Computed values

TiV2Si2 (P4/mbm, No. 127) | GGA-PBEsol | bulk modulus 186 GPa
PdPtSb2 (P-3m1) | HISS | density of states within about 0.4 eV of the Fermi energy 0.331 states/eV per atom
InGa4PAs4 (Cm) | GGA-PBEsol | formation energy from the elements -0.29 eV/atom
ordered Al0.25In0.5Ga0.25OF (Cm, No. 8) | SevenNet-0 (machine-learned potential) (remark: doubtful: the cell and its end members may not have kept one structure) | ΔH_mix relative to AlGa3O4F4 (P3m1) and AlIn3O4F4 (P3m1) 19.14 meV per atom
rhombohedral lanthanum gallium oxide, P = 10 GPa | HSE | cell volume per atom 11.2 Å³ per atom [experiment: LaGaO3 (R-3c) at ambient pressure: volume = 11.91 Å³/atom (diffraction)]
ZnSiN2 (I-42d), -0.5% biaxial strain in the (001) plane | PET-OMAD-S (machine-learned potential) | cell volume per atom 10.2 Å³ per atom
HfNi6Ge (P-6m2, No. 187) | r²SCAN | crystallographic density Dx 10.57 g/cm3 | mean NN distance 2.499 Å | unit-cell parameter a 5.139 Å | cell parameter along the c axis 4.144 Å | average distance from the Ge site to its 12 nearest neighbors 2.561 Å
RhAlCl6 (C2, No. 5) | rVV10 | formation energy from the elements -1.30 eV/atom